Calculated properties

3C-SiC [F-43m, no. 216]; GGA-PBEsol; G_Hill: 187.1 GPa; E_Hill: 437.8 GPa; elastic stiffness coefficient c11: 389.1 GPa; elastic stiffness coefficient c12: 137.0 GPa; elastic stiffness coefficient c44: 243.8 GPa [measured: shear modulus 191 GPa (β), Young's modulus 450 GPa (polycrystal, CVD, average of commercial grades), C11 390 GPa (cubic), C12 142 GPa (zinc blende (3C, beta), quoted earlier experiment), C44 236 GPa]
Mg2CdZn3O6 [P3m1]; MACE-MPA-0 (machine-learned potential); ΔEf: -1.88 eV atom⁻¹
CuHfN2 [P3m1]; GGA-PBE; bulk modulus: 183 GPa
Fe [Im-3m, no. 229], initial structure: Fmmm; LDA; cell volume per atom: 10.4 Å3/atom [measured: volume 11.73 Å³/atom (diffraction)]